Calculated properties

| compound | symmetry | system | measured | theory | remark | result |
|---|---|---|---|---|---|---|
| Ba6BiB3S12 | P21/c, no. 14 | - | - | PBE | - | formation enthalpy -1.43 eV per atom |
| inverse spinel NiFe2O4 | Imma, no. 74 | - | NiFe2O4 (trevorite, Fd-3m): formation enthalpy -1070.5 kJ/mol (298 K) | r2SCAN+D4 | - | formation enthalpy -1.63 eV per atom |
| Heusler Ni2HfAl | Fm-3m, no. 225 | - | - | LAK | - | spin magnetic moment of Ni 0.55 Bohr magnetons |
| sellaite (MgF2) | - | - | a = 4.623, c = 3.052 Å (tetragonal, 298 K) | LAK | - | lattice parameter along the a axis 4.607 Å; lattice parameter c 3.040 Å |
| K4Nb2S11 | Pca21 | - | volume 25.87 Å³/atom (293 K, diffraction) | r2SCANh | - | mean atomic volume 26.4 Å³/atom |
| zinc-blende AgI | - | - | refractive index 2.22 (sphalerite, at 589 nm); AgI (iodyrite, P63mc): size of the birefringence 0.01 (single crystal, at 589 nm) | PBE | of the electrons alone, at long wavelengths | RI 2.26; optical birefringence 0.000 |
| ErSi | Cmcm | - | - | revPBE | - | formation enthalpy -0.80 eV per atom |
| Nb | - | - | shear modulus 37.5 GPa (bcc), Young's modulus 105 GPa (293 K, isotropic aggregate), Poisson's ratio 0.397 (bcc, 298 K), C11 247 GPa (single crystal, 300 K), C12 134 GPa (single crystal, 300 K) | rev-vdW-DF2 | - | isotropic shear modulus 23.8 GPa; isotropic Young's modulus 68.5 GPa; isotropic Poisson's ratio 0.436; C11 248 GPa; C12 142 GPa; C13 142 GPa |
| layered perovskite La2Ti2O7 | P21, no. 4 | - | volume 12.65 Å³/atom (diffraction) | r2SCAN+rVV10 | - | mean atomic volume 12.6 Å³/atom |
| CrB-type ZrPt | - | - | formation enthalpy -190 kJ/mol | r2SCANh | - | formation enthalpy -1.27 eV per atom |
| Hf2Au | I4/mmm, no. 139 | - | a = 3.231, c = 11.606 Å (C11b) | rVV10 | - | lattice parameter along the a axis 3.263 Å; lattice parameter c 11.790 Å |
| wulfenite (PbMoO4) | - | on the r2SCAN structure | - | mTASK | - | computed energy gap 3.59 eV |
| h-HoMnO3 | - | - | a = 6.142, c = 11.42 Å (hexagonal) | B3LYP | - | lattice parameter along the a axis 6.156 Å; lattice parameter c 11.450 Å |
| InAs | - | - | shear modulus 28 GPa, Young's modulus 76 GPa (polycrystal), Poisson's ratio 0.3, C11 83.3 GPa (cubic ZnS structure), C12 45.3 GPa (cubic, 298 K) | rev-vdW-DF2 | - | isotropic shear modulus 25.0 GPa; isotropic Young's modulus 64.4 GPa; isotropic Poisson's ratio 0.289; C11 72.3 GPa; C12 40.0 GPa; C13 40.0 GPa |
| RbAuI3 | C2/m, no. 12 | - | volume 40.85 Å³/atom (295 K, diffraction) | r2SCAN | - | mean atomic volume 42.3 Å³/atom |
| NdTe2 | P4/nmm, no. 129 | - | volume 29.30 Å³/atom (diffraction) | rVV10 | - | mean atomic volume 32.2 Å³/atom |
| vacancy-ordered double perovskite Rb2TeBr6 | - | on the r2SCAN+rVV10 structure | - | QSGW | - | computed smallest direct gap 4.17 eV |
| gillespite (BaFeSi4O10) | - | - | - | LAK | - | formation enthalpy -2.91 eV per atom |
| stibnite Sb2S3 | - | - | bulk modulus 27.2 GPa (300 K, synchrotron powder XRD) | r2SCAN | - | bulk modulus 21 GPa |
| tetragonal TlInSe2 | I4/mcm | - | C11 42.11 GPa (single crystal, ultrasonic pulse-echo overlap), C12 12.59 GPa (single crystal, ultrasonic pulse-echo overlap), C13 8.93 GPa (single crystal, ultrasonic pulse-echo overlap) | PBE0 | - | isotropic shear modulus 12.8 GPa; isotropic Young's modulus 32.9 GPa; isotropic Poisson's ratio 0.284; C11 39.4 GPa; C12 15.0 GPa; C13 12.4 GPa |
| BeTe | F-43m, no. 216 | on the r2SCAN+D4 structure | refractive index 2.65 (at 589 nm) | r2SCAN | of the electrons alone, at long wavelengths | RI 2.63; optical birefringence 0.000 |
| GdPt | Pnma, no. 62 | - | saturation moment per atom 3.35 μB (polycrystal, 4.2 K, spontaneous magnetization) | optB86b-vdW | - | magnetization M 3.56 Bohr magnetons per atom |
| LuFe2O4 | R-3m | - | volume 12.34 Å³/atom (diffraction) | LDA | - | mean atomic volume 11.3 Å³/atom |
| Heusler Ni2VSn | Fm-3m, no. 225 | - | - | r2SCAN | - | spin magnetic moment of V 1.59 Bohr magnetons |